Calculated properties

r2SCAN gives Ge₃Se₄O₂ in P1, No. 1 (under biaxial strain of -1.2% in the (010) plane) a calculated band gap of 1.68 eV.

MN12-SX predicts that wurtzite magnesium selenide in P6₃mc, No. 186 (under biaxial strain of -3% in the (101̄0) plane) has a calculated band gap of 3.72 eV. When unstrained MgSe (zincblende, F-43m) is measured, the band gap is 4.0 eV.

WC gives BeZn₃Te₄ in P4̄3m, No. 215 (under biaxial strain of +1.5% in the (001) plane) a calculated band gap of 1.49 eV.

HSE06 predicts that In6PSb5 in P3m1 has a calculated band gap of 0.00 eV.

HSE06 predicts that Zr₄ZnSn in I422, No. 97 has a calculated band gap of 0.00 eV.

PBEsol gives SrPt₃In₂ in P6/mmm, No. 191 a calculated band gap of 0.00 eV.

HSE06 gives Nb₄MoWC₂N₄ in Cm, No. 8 a calculated band gap of 0.00 eV.

optPBE-vdW gives AuMg₂GaO₄ in I4̄2m, No. 121 a calculated band gap of 0.00 eV.

HSE06 gives Fe5Ni in P4/mmm (+1.5% uniaxial strain along [001]) (remark: not the ground state) a calculated band gap of 0.00 eV.

r2SCAN+rVV10 gives Pt2Au in I4/mmm (on the lattice of Pt2Pd) a calculated band gap of 0.00 eV.

M06-SX gives Hf₂RhAl₃ in R3̄m, No. 166 a calculated band gap of 0.00 eV.

rVV10 predicts that BiSb₃S₄Te₂ in Cm, No. 8 (uniaxial [010] strain of +2%, laterally clamped) has a calculated band gap of 0.52 eV.

HSE06 gives ScTiCu4GaAl in P4/mmm a calculated band gap of 0.00 eV.

DD-PBE0 predicts that YHBrI in P63mc has a calculated band gap of 4.60 eV.

DD-r2SCANH predicts that 10H-zinc(II) sulfide ((112̄0) plane strained biaxially by +1.5%, remaining dimensions unchanged) has a calculated band gap of 3.77 eV. When unstrained ZnS (zinc blende, F-43m) is measured, the band gap is 3.7 eV.

HSEsol predicts that Ag₂ZnSnS₄ (AZTS) in I4̄2m, No. 121 has a calculated band gap of 1.25 eV.

HSE06 predicts that δ-gallia (P = 3 GPa) has a calculated band gap of 4.45 eV. As measured, Ga2O3 (C2/m) at ambient pressure has a band gap of 4.9 eV (bulk).

GW (G₀W₀@PBEsol) predicts that BiP₃ in R3, No. 146 has a calculated band gap of 0.96 eV.

GW (G₀W₀@HSE06) predicts that RbNbS₂ in P6̄m2, No. 187 has a calculated band gap of 1.33 eV.

HSE06+D3(BJ) gives ZrSn2S4Se2 in Cm a calculated band gap of 1.04 eV.

CAM-B3LYP predicts that wurtzite CdO in P63mc has a calculated band gap of 3.95 eV. Experiment gives CdO (Fm-3m) an optical gap of 2.5 eV.

HSE06 predicts that Zn5S2SeTe2 in R3m (+1.5% uniaxial strain along [1-100]) has a calculated band gap of 1.24 eV.

LDA predicts that La₄Pt₄Bi₃Sb in Imm2, No. 44 has a calculated band gap of 0.00 eV.

mBEEF predicts that Nb₃Al₃Si₂C₄ in P3̄m1, No. 164 has a calculated band gap of 0.00 eV.

LDA predicts that CdGaBiTe in R3m, No. 160 (cell parameters taken from CdAlBiTe) has a calculated band gap of 0.00 eV.

PBEsol predicts that Ba₂CuSe₃ in Immm, No. 71 has a calculated band gap of 0.00 eV.

LAK predicts that PbCl2 in P21/m (+1% biaxial strain in the (100) plane) has a calculated band gap of 4.03 eV. Measurements on PbCl2 (Pnma) find a band gap of 4.86 eV (probably a direct gap, at an unstated temperature, from optical spectra, on microcrystals embedded in NaCl).

HSE06 gives AgScSnS₄ in Imma, No. 74 a calculated band gap of 0.91 eV.

HSE06 gives Mo₂PtCo in Pmm2, No. 25 a calculated band gap of 0.00 eV.

HSEsol gives GaAl₅N₃As₃ in P3m1, No. 156 (cell parameters taken from GaAl₅N₃P₃) a calculated band gap of 0.00 eV.

evGW0@r2SCAN predicts that cubic boron monoarsenide has a calculated band gap of 2.01 eV. Measurements on it find a band gap of 1.82 eV (cubic (zinc blende), single crystal, 300 K, UV-visible absorption).

r2SCAN+D4 gives Cd3Hg2S4Te in Imm2 (at 4 GPa) a calculated band gap of 0.44 eV.